Simulation summary

monoclinic TiGeSiN₄ [Pm] by PET-OMAD-S+D3(BJ) (machine-learned potential) => cell volume per atom 11.8 Å³/atom
TiNbRu2 [P4/mmm] by revPBE => cell volume per atom 15.5 Å³/atom
Co5Ni [P2/m], -0.75% biaxial strain in the (001) plane by CHGNet 0.3.0 (machine-learned potential) => cell volume per atom 10.7 Å³/atom
GaAl7As8 [P-4m2] by PBEsol => cell volume per atom 22.8 Å³/atom
tetragonal B₂TaNbO₈ [I4̄m2], uniaxially strained by -1% along [110] by MACE-MPA-0 (machine-learned potential) => cell volume per atom 9.1 Å³/atom
trigonal GaAlP₂ [P3m1], uniaxially strained by +0.8% along [0001] by GFN1-xTB (tight binding) => cell volume per atom 22.0 Å³/atom
monoclinic W₃MoGe₂Si₆ [C2/m] by PBE => cell volume per atom 14.1 Å³/atom
fluorite-type BiO₂ by PBE => cell volume per atom 14.0 Å³/atom [measured: BiO2 (P21/m): volume = 23.80 Å³/atom (298 K, diffraction)]
tetragonal BaSrHf₂O₆ [P4/mmm], ordered P4/mmm structure with 33% unlike-atom pairs by PBE => cell volume per atom 14.6 Å³/atom
Hf4CN2 [I-4m2], -1.6% biaxial strain in the (100) plane by PBEsol => cell volume per atom 13.0 Å³/atom
tetragonal LaYLu₂O₆ [P4/mmm], under an applied pressure of 1.5 GPa by BLYP => cell volume per atom 15.4 Å³/atom
cinnabar-type HgTe, under biaxial strain of -1% in the (0001) plane by PBE => cell volume per atom 33.5 Å³/atom [measured: unstrained HgTe (F-43m): volume = 34.01 Å³/atom (diffraction)]
hexagonal NbSnS₂ [P6₃/mmc], under an applied pressure of 4.5 GPa by PBEsol => cell volume per atom 19.4 Å³/atom [measured: NbSnS2 (P63/mmc) at ambient pressure: volume = 20.78 Å³/atom (diffraction)]
trigonal Pb₂SnNb₃O₉ [P3̄m1] by PBEsol => cell volume per atom 13.1 Å³/atom
tetragonal Ru₂PtNi [P4/mmm], uniaxially strained by +1.2% along [100] by PET-OMat-S (machine-learned potential) => cell volume per atom 13.6 Å³/atom
LiScHfZrO6 [I-4] by PBE => cell volume per atom 12.6 Å³/atom
hexagonal BaSrZr₂S₆ [P6̄m2], under an applied pressure of 2 GPa by PET-OMAD-S (machine-learned potential) => cell volume per atom 22.9 Å³/atom
rhombohedral In₂NP [R3̄m] by LDA => cell volume per atom 16.1 Å³/atom
L1₁-ordered PtCu, under biaxial strain of -0.5% in the (0001) plane by MEAM (force field) => cell volume per atom 13.8 Å³/atom
ZrTi3O8 [P3m1] by GFN1-xTB (tight binding) => cell volume per atom 22.8 Å³/atom
hexagonal RbPb₂AsBr₂ [P6̄m2] by PBE => cell volume per atom 34.7 Å³/atom
orthorhombic SnHgSeTe [Pmm2] by PET-OMat-S (machine-learned potential) => cell volume per atom 30.2 Å³/atom
trigonal GaAlNP [P3m1], under biaxial strain of -3% in the (101̄0) plane by PET-OMAD-S (machine-learned potential) => cell volume per atom 14.9 Å³/atom
HfWN2 [P-6m2], -1.5% uniaxial strain along [1-100] by PET-OMat-S (machine-learned potential) => cell volume per atom 11.1 Å³/atom